Calculated properties

optB86b-vdW run on NbVW in I4mm finished: calculated band gap = 0.0 eV
BLYP run on Al₂O₆PbSn in Amm2 finished: formation energy from the elements = -2.1 eV atom⁻¹
GGA-PBEsol run on GdO₄Sb in P2/c finished: elastic Debye temperature θD = 438.6 K
PET-OMat-S (machine-learned potential) run on Ti4Ru3Cu in Pmmm finished: formation energy from the elements = -0.6 eV atom⁻¹
PET-OMat-S (machine-learned potential) run on Sb₂SrTl₂ in R3̄m finished: lowest Γ-point phonon frequency excluding acoustic modes (imaginary reported as negative) = 41.42 cm^-1
HSE03 run on IrCu in I41/amd finished: near-Fermi-level density of states (DOS, window half-width ≈ 0.2 eV) = 0.624 states/eV per atom, mean Fermi speed = 3.648 10⁵ m/s
HSE run on InRh₇ in Fm3̄m finished: bulk modulus = 256 GPa
r²SCAN run on silicon carbide in Imm2, under an applied pressure of 5 GPa finished: lowest Γ-point phonon frequency excluding acoustic modes (imaginary reported as negative) = 263.3 cm^-1, orientation-averaged phonon thermal conductivity at 300 K = 248.4 W/mK, orientation-averaged phonon thermal conductivity at 300 K for isotopically pure material = 272.6 W/mK; vs experiment: SiC (4H, P63mc) at ambient pressure: thermal conductivity 5 W/(cm K)
LAK run on Na2In2TeSe3 in C2 (remark: doubtful: it includes the strain energy of another functional's geometry) finished: formation energy from the elements = -1.0 eV atom⁻¹
MS-B86bl run on β-yttrium trialuminide in R3̄m finished: near-Fermi-level density of states (DOS, window half-width ≈ 0.4 eV) = 0.337 states/eV per atom
r²SCAN run on Ag₂PdPt₅ in Immm finished: near-Fermi-level density of states (DOS, window half-width ≈ 0.2 eV) = 0.862 states/eV per atom
HSE12+SOC run on Ge₃TaTi₂ in P2/m finished: atomic volume = 16 A^3/atom
LDA run on chalcopyrite zinc tin arsenide, (001)-plane biaxial strain: -0.5% finished: lowest Γ-point phonon frequency excluding acoustic modes (imaginary reported as negative) = 63.73 cm^-1
GGA-PBEsol run on ordered Mg₀.₃₇₅Cd₀.₆₂₅S in R3m (remark: doubtful) finished: c-axis κ_lat at 300 K = 6.113 W/mK
PBEsol+D3(BJ) run on LiNaTe in P4/nmm finished: electron effective mass = 0.43 m₀
LDA run on hcp aluminum, -1.6% [0001] uniaxial strain finished: atomic volume = 16 A^3/atom; vs experiment: unstrained Al (Fm-3m): volume 16.60 Å³/atom (diffraction)